TPSS gives rock-salt ZrN [Fm-3m] a c44 of 114.8 GPa, a polycrystalline Poisson's ratio ν (Hill average) of 0.256, a longitudinal wave speed cL in a polycrystal of 7.977 km s⁻¹, a transverse acoustic velocity vT in polycrystalline form of 4.568 km s⁻¹ and a Debye temperature from elastic wave velocities of 658.1 K. In the lab, it shows a C44 of 138 GPa (rock salt), a Poisson's ratio of 0.22 (sound velocity) and a Debye temperature of 515 K (calorimetric, heat capacity).
DFT-LDA predicts that rhombohedral graphite (C) has a c44 of 3.44 GPa.
MACE-MPA-0 (machine-learned potential) gives rhombohedral LiAgO [R3m, #160] a c44 of 17.36 GPa.
MACE-MPA-0 (machine-learned potential) predicts that tetragonal Li2PbNAs [P4/mmm, #123] has a c44 of 16.98 GPa, a polycrystalline Poisson's ratio ν (Hill average) of 0.301, a longitudinal wave speed cL in a polycrystal of 3.884 km s⁻¹, a transverse acoustic velocity vT in polycrystalline form of 2.073 km s⁻¹ and a Debye temperature from elastic wave velocities of 271.9 K.
DFT (PBEsol) predicts that cubic Cr [Im-3m, #229] has a c44 of 107.0 GPa, a polycrystalline Poisson's ratio ν (Hill average) of 0.295, a longitudinal wave speed cL in a polycrystal of 7.738 km s⁻¹, a transverse acoustic velocity vT in polycrystalline form of 4.175 km s⁻¹ and a Debye temperature from elastic wave velocities of 620.6 K. In the lab, it shows a C44 of 100.8 GPa (single crystal, 300 K), a Poisson's ratio of 0.21 (isotropic), a longitudinal speed of sound of 6608 m/s, or 6.608 km/s (293 K), a transverse speed of sound of 3999 m/s (bcc, polycrystal) and a Debye temperature of 630 K (calorimetric, low-temperature limit).
PET-OMat-S (machine-learned potential) gives PtPdGeSi [P4mm] a c44 of 54.59 GPa and a polycrystalline Poisson's ratio ν (Hill average) of 0.364.
PET-MAD-S 1.6 (machine-learned potential) predicts that NaAsF4 [R-3m] has a c44 of 34.18 GPa.
SevenNet-l3i5 (machine-learned potential) gives rhombohedral Ga4PAsSb2 [R3m, #160] a c44 of 22.19 GPa, a polycrystalline Poisson's ratio ν (Hill average) of 0.287, an empirical-model Hv of 3.745 GPa, a longitudinal wave speed cL in a polycrystal of 4.028 km s⁻¹, a transverse acoustic velocity vT in polycrystalline form of 2.203 km s⁻¹ and a Debye temperature from elastic wave velocities of 248.4 K.
revPBE predicts that wurtzite GaBi [P63mc] has a c44 of 16.02 GPa, a polycrystalline Poisson's ratio ν (Hill average) of 0.261, a longitudinal wave speed cL in a polycrystal of 2.993 km s⁻¹, a transverse acoustic velocity vT in polycrystalline form of 1.702 km s⁻¹ and a Debye temperature from elastic wave velocities of 172.1 K.
RPBE gives NbAs [I41md] a c44 of 82.31 GPa, a polycrystalline Poisson's ratio ν (Hill average) of 0.269, a longitudinal wave speed cL in a polycrystal of 5.884 km s⁻¹, a transverse acoustic velocity vT in polycrystalline form of 3.310 km s⁻¹ and a Debye temperature from elastic wave velocities of 417.3 K. Experimentally, it has a Debye temperature of 450 K (Weyl semimetal phase, single crystal, calorimetric, thermal relaxation calorimetry).
SevenNet-0 (machine-learned potential) predicts that trigonal InBNSb [P3m1, #156] (remark: doubtful: it relaxed to a cell whose proportions differ from the given one's by over 8%) has a c44 of 16.10 GPa, a polycrystalline Poisson's ratio ν (Hill average) of 0.364, a longitudinal wave speed cL in a polycrystal of 3.783 km s⁻¹, a transverse acoustic velocity vT in polycrystalline form of 1.747 km s⁻¹ and a Debye temperature from elastic wave velocities of 224.5 K.
SevenNet-l3i5 (machine-learned potential) gives rhombohedral Pd3In2PCl [R3m, #160] a c44 of 15.15 GPa.
SevenNet-0 (machine-learned potential) predicts that rhombohedral In2GaAlO6 [R3, #146] has a c44 of 57.48 GPa, a polycrystalline Poisson's ratio ν (Hill average) of 0.310, a longitudinal wave speed cL in a polycrystal of 6.236 km s⁻¹, a transverse acoustic velocity vT in polycrystalline form of 3.271 km s⁻¹ and a Debye temperature from elastic wave velocities of 488.9 K.
PET-OMat-S (machine-learned potential) gives hexagonal NaLiBa2As2 [P-62m, #189] a c44 of 24.11 GPa.
MACE-MPA-0 (machine-learned potential) predicts that CaBi2O6 [P42/mnm] has a c44 of 36.42 GPa, a polycrystalline Poisson's ratio ν (Hill average) of 0.302, a longitudinal wave speed cL in a polycrystal of 4.724 km s⁻¹, a transverse acoustic velocity vT in polycrystalline form of 2.518 km s⁻¹ and a Debye temperature from elastic wave velocities of 340.5 K.
SevenNet-l3i5+D3(BJ) (machine-learned potential) gives trigonal PbTiBr6 [P312, #149] a c44 of 2.71 GPa and a polycrystalline Poisson's ratio ν (Hill average) of 0.362.
r2SCAN meta-GGA predicts that cubic Mg4GeSiO8 [F-43m, #216] has a c44 of 130.5 GPa, a polycrystalline Poisson's ratio ν (Hill average) of 0.236, a longitudinal wave speed cL in a polycrystal of 9.233 km s⁻¹, a transverse acoustic velocity vT in polycrystalline form of 5.427 km s⁻¹ and a Debye temperature from elastic wave velocities of 839.9 K.
DFT (PBE) predicts that trigonal Al2NP [P3m1, #156] has a c44 of 49.62 GPa.
LAK gives cubic Au [Fm-3m, #225] a c44 of 16.11 GPa, a polycrystalline Poisson's ratio ν (Hill average) of 0.444, a longitudinal wave speed cL in a polycrystal of 2.615 km s⁻¹, a transverse acoustic velocity vT in polycrystalline form of 0.830 km s⁻¹ and a Debye temperature from elastic wave velocities of 104.9 K. Experiment gives it a C44 of 42 GPa (fcc), a Poisson's ratio of 0.44 (annealed), a longitudinal speed of sound of 3240 m/s, or 3.24 km/s (293 K, hard-drawn), a transverse speed of sound of 1.2 km/s (polycrystal, 295 K) and a Debye temperature of 162 K (0 K, from elastic constants).
SevenNet-l3i5 (machine-learned potential) predicts that AlCu [P4/mmm] (remark: doubtful: it relaxed to a cell whose proportions differ from the given one's by over 8%) has a c44 of 25.03 GPa, a polycrystalline Poisson's ratio ν (Hill average) of 0.401, a longitudinal wave speed cL in a polycrystal of 5.106 km s⁻¹, a transverse acoustic velocity vT in polycrystalline form of 2.079 km s⁻¹ and a Debye temperature from elastic wave velocities of 294.8 K.
PET-OMat-S (machine-learned potential) gives InAlSb2 [P-4m2] (on the lattice of GaAlSb2) a c44 of 27.68 GPa, a polycrystalline Poisson's ratio ν (Hill average) of 0.363, a longitudinal wave speed cL in a polycrystal of 4.187 km s⁻¹, a transverse acoustic velocity vT in polycrystalline form of 1.941 km s⁻¹ and a Debye temperature from elastic wave velocities of 209.2 K.
r2SCAN meta-GGA predicts that beta′-ZnAg [Pm-3m, #221] has a c44 of 63.96 GPa and a polycrystalline Poisson's ratio ν (Hill average) of 0.380. In the lab, it shows a C44 of 54.8 GPa (ultrasonic pulse-echo data of Matsuo 1980).
MACE-MPA-0 (machine-learned potential) predicts that rhombohedral HfSn3Te8 [R-3m, #166] has a c44 of 10.68 GPa, a polycrystalline Poisson's ratio ν (Hill average) of 0.290, a longitudinal wave speed cL in a polycrystal of 2.410 km s⁻¹, a transverse acoustic velocity vT in polycrystalline form of 1.312 km s⁻¹ and a Debye temperature from elastic wave velocities of 133.5 K.
MACE-MPA-0 (machine-learned potential) predicts that tetragonal Co6PbSb [P4/mmm, #123] has a c44 of 79.46 GPa.